Computed values

At the r²SCAN+rVV10 level, Li2S4SnZn (#7) shows a volume of 21 Å³ per atom.
According to r²SCAN+rVV10, BaGaAlSe4 (P4/nbm) has a volume of 28 Å³ per atom.
At the r²SCAN+rVV10 level, Cd2O4Si (#62) shows a volume of 15 Å³ per atom.
At the r²SCAN+rVV10 level, Tc2Ti3Zn (#164) shows a volume of 15 Å³ per atom.
According to r2SCAN, Mo8Ti (#139) has a volume of 16 Å³ per atom.
According to r2SCAN, Ga3Pd4Sm2 (#12) has a volume of 19 Å³ per atom.
At the HSE06+D3 level, stannite Ag2S4SnZn shows a volume of 22 Å³ per atom.
At the r2SCAN level, ZrNiAs (Pnma) shows a volume of 15 Å³ per atom.
According to r2SCAN, MoZn3Zr4 (#123) has a volume of 19 Å³ per atom.
Experimentally, LiO8V3 (P21/m) has a volume of 11.48 Å³/atom (diffraction). According to HSE06, LiO8V3 (#11) has a volume of 11 Å³ per atom.
At the r2SCAN level, MnO56Pt15Sc16 (#166) shows a volume of 11 Å³ per atom.
At the r2SCAN level, IrAsSe (P213) shows a volume of 18 Å³ per atom.
When BKMgO3 (P213) is measured, the volume is 13.30 Å³/atom (295 K, diffraction). According to r²SCANh, BKMgO3 (#198) has a volume of 13 Å³ per atom.
In experiments on B2Mo2Ni (Immm), the volume is 10.23 Å³/atom (diffraction). According to r2SCAN, orthorhombic B2Mo2Ni has a volume of 10 Å³ per atom.
At the HSE06 level, HfNaO6SbSr (#216) shows a volume of 13 Å³ per atom.
At the HSE06 level, BO4V (#82) shows a volume of 15 Å³ per atom.
When Ca5Ge3 (I4/mcm) is measured, the volume is 27.69 Å³/atom (diffraction). According to r2SCAN, Ca5Ge3 (#140) has a volume of 27 Å³ per atom.
According to r2SCAN, Si2Te2Y5 (#64) has a volume of 26 Å³ per atom.
According to r2SCAN, antiperovskite CInLa3 has a volume of 29 Å³ per atom.
According to HSE06, Mg3S2Se (#36) has a volume of 24 Å³ per atom.
According to r2SCAN, MgN2Zr (#156) has a volume of 13 Å³ per atom.
According to r2SCAN, AlO4Sb (#65) has a volume of 10 Å³ per atom.
According to r2SCAN, hexagonal GaO3Y (#185) has a volume of 12 Å³ per atom.
According to r2SCAN, Fe3Mn7 (#4) has a volume of 13 Å³ per atom.